- hexagonal CrAu$_{2}$ (P6$_{3}$/mmc): DFT-PBEsol (remark: not the ground state) volume 16.4 Å^3/atom
- Sr4GeS5 (I4), at 4 GPa: hybrid DFT (HSE06) volume 24.7 Å^3/atom
- tetragonal Ba$_{4}$SbSe$_{2}$Br (I4/mmm): HISS volume 39.0 Å^3/atom
- hexagonal SrIr$_{3}$Ga$_{2}$ (P6/mmm): rev-vdW-DF2 volume 17.9 Å^3/atom
- orthorhombic PdP$_{2}$O$_{6}$ (Pmna), +3% strain applied along the [100] axis: DFT-PBEsol volume 13.7 Å^3/atom [experiment: unstrained PdP2O6 (Pmna): volume = 13.41 Å³/atom (diffraction)]
- Na2AcYS4 (P2/m), at 4.5 GPa: DFT-PBEsol volume 22.3 Å^3/atom
- tetragonal Nb$_{7}$Au (P4/mmm): rev-vdW-DF2 volume 18.0 Å^3/atom
- wurtzite aluminium antimonide: DFT-PBEsol volume 29.2 Å^3/atom [experiment: AlSb (F-43m): volume = 28.86 Å³/atom (diffraction)]
- IrPdO4 (Cmmm): hybrid DFT (HSE06) volume 10.5 Å^3/atom
- orthorhombic Ir$_{5}$Tl (Cmmm): BLYP volume 16.7 Å^3/atom
- trigonal CsSrInBr$_{6}$ (P312): PET-MAD-S 1.6 (machine-learned potential) volume 43.1 Å^3/atom
- Nb2OSe3 (P3m1): rVV10 volume 19.9 Å^3/atom